Compound & Symmetry & Method & Remark & Result & lab value \\
\hline
Ag–ZnS–GaP(110) heterostructure with 3 atomic planes of ZnS & - & our DFT code (PBE) & - & energy barrier for electrons 1.74 eV; log10 of the midgap density of states 12.96 per eV and cm²; work of separation W_sep 0.858 J/m² & - \\
YbPt & Pm3̄m & r²SCAN+rVV10 & - & largest site-resolved magnetic moment 0.38 μB; magnetisation μ0M 0.11 T; modulus of the electron spin polarization P(EF) 83 %; E(lowest non-FM order) − E(FM) 4 meV per magnetic atom & - \\
Heusler Co₂TiSi & - & r²SCAN & - & largest site-resolved magnetic moment 1.17 μB; magnetisation μ0M 0.50 T; modulus of the electron spin polarization P(EF) 100 %; E(lowest non-FM order) − E(FM) 144 meV per magnetic atom & saturation moment per atom = 0.49 μB (L2_1) \\
La₂MgPd₂ (211) & P4/mbm & r²SCAN & - & surface energy γ 0.95 J/m² & - \\
LaPt₃ & Pm3̄m & r²SCAN+rVV10 & - & mean atomic volume 18.4 Å3/atom & volume = 16.91 Å³/atom (diffraction) \\
surface of HO–Si–CH₂–Si(O)–CH₃ dimers subjected to a strain of +1.5% & - & VASP (PBE, half hole) & - & O 1s core-level shift -0.88 eV; right-atom Si 2p core level shift 0.96 eV & - \\
In₄As₃P system under study & - & PBEsol & - & energy relative to the constituent binaries 4.3 meV atom⁻¹ & - \\
Si: the Si(001) surface with 3 Cl, 1 P and 1 Si added, structure 46c694 & - & our DFT code (PBEsol) & - & total energy change from the initial state -0.22 eV & - \\
AlN: AlN with 5 N added, in charge state +2, structure 314644 & - & our DFT code (PBEsol) & - & total energy change from the initial state 0.65 eV & - \\
Rb₂HgF₄ & I4/mmm & r²SCAN & or more & largest principal effective mass of holes 50 m₀ & - \\
ThPI (0001) & R3̄m & rev-vdW-DF2 & - & ionisation energy 5.13 eV & - \\
HfO2: the (−111) surface of monoclinic HfO2 with 1 N and 3 H added, and 2 O removed, structure 06e667 & - & our DFT code (PBEsol) & - & total energy change from the initial state -1.51 eV & - \\